Simulation summary

compound & space group & case & functional & computed band gap [eV] & experimental value \\
\hline
orthorhombic Si₂Ta & Pnma & - & optB88-vdW & 0.0 & Si2Ta (P6422): band gap 0 eV (a metal, no gap) \\
Tl2CdSiS4 & I-42m & on the lattice of Tl2CdGeS4 & HSE & 1.8 & - \\